Formula  Space group  System  Functional  Remark  Highest Γ-point phonon frequency [1/cm]  measured
In₆AsS₄  Cmcm, #63  -  SevenNet-l3i5 (machine-learned potential)  without LO-TO splitting  277  -
Ag₄Ni₇  C2/m, #12  -  SevenNet-l3i5 (machine-learned potential)  without LO-TO splitting  269  -
CdCu₂Nd₂  Immm, #71  -  PET-OMat-S (machine-learned potential)  without LO-TO splitting  173  -
ordered AlP₀.₄As₀.₄Sb₀.₂  C2, #5  -  GFN1-xTB (tight binding)  without LO-TO splitting  416  -
matlockite-type BaFBr  -  -  PBEsol+D3  without LO-TO splitting  275  -
In₂Mg  I4/mmm, #139  +3% uniaxial deformation along [110]  vdW-DF-cx  doubtful: the differences between the cells may be largely numerical noise or rounding; without LO-TO splitting  191  -
BiInNa₂Br₆  R3, #146  -  r2SCAN  without LO-TO splitting  160  -
Sr4MgO5  I4/m  -  rigid-ion Morse (force field)  without LO-TO splitting  485  -
NaBrF₂  R3̄m, #166  -  SOGGA  without LO-TO splitting  470  -
Pt₄FeMn₃  P4/mmm, #123  -  PET-OMat-S (machine-learned potential)  not the ground state; without LO-TO splitting  248  -
WRuO₅  C2/c, #15  -  MACE-MPA-0 (machine-learned potential)  without LO-TO splitting  872  -
Hg₃PbSTe₃  R3m, #160  -  SevenNet-0 (machine-learned potential)  without LO-TO splitting  214  -
TiCo4Pt  F-43m  -  PBEsol  without LO-TO splitting  380  -
CoIr₄  R3̄m, #166  -  MACE-MPA-0 (machine-learned potential)  without LO-TO splitting  225  -
GaAgMg₂Te₃Se  Cm, #8  -  SevenNet-0 (machine-learned potential)  without LO-TO splitting  251  -
Pb₂ZnY  P4/nmm, #129  -  PET-OMAD-S (machine-learned potential)  without LO-TO splitting  152  -
In₂CuPd  P6̄m2, #187  -  PET-OMat-S (machine-learned potential)  without LO-TO splitting  185  -
Ag2Co2PtAl5  C2/m  -  PET-OMat-S (machine-learned potential)  without LO-TO splitting  316  -
Pt₃Pd₅V₄  C2, #5  -  PET-OMat-S (machine-learned potential)  without LO-TO splitting  233  -
Li9BiSb2  Immm  -1.5% biaxial strain in the (001) plane  PBEsol  without LO-TO splitting  406  -
Al₅Ru₆P  Immm, #71  -  PBEsol  without LO-TO splitting  372  -
Ge₁₃C  I4̄m2, #119  -  PET-OMat-S (machine-learned potential)  without LO-TO splitting  451  -
Ru3PtGa4  R-3m  -  SevenNet-l3i5 (machine-learned potential)  without LO-TO splitting  194  -
Cs2HfF4Cl2  C2/m  -  PET-MAD-S 1.6 (machine-learned potential)  without LO-TO splitting  552  -
CO₂  Cmce, #64  under 2 GPa  LDA  without LO-TO splitting  2399  CO2 (alpha-CO2 (cubic), Pa-3): highest zone-centre phonon 2344 cm⁻¹ (film, 65 K, infrared transmission spectroscopy)
InCoPd₂  P4/mmm, #123  -  HSE06  without LO-TO splitting  202  -
C₁₂H₁₂S₄  P2₁/c, #14  under 4 GPa  r2SCAN+D3(BJ)  without LO-TO splitting  3145  -
InZn₂As₂  I4/mmm, #139  -  HSE06  without LO-TO splitting  183  -
CuCo₂Zr₃  Cmmm, #65  -  SevenNet-l3i5 (machine-learned potential)  without LO-TO splitting  184  -
Li5CuO2Te  P4/mmm  -  PBEsol  without LO-TO splitting  645  -
Tl₄Ca₂SrO₉  R32, #155  -  MACE-MPA-0+D3(BJ) (machine-learned potential)  without LO-TO splitting  530  -
Ba3Ni  Cmmm  -  MACE-MPA-0 (machine-learned potential)  without LO-TO splitting  115  -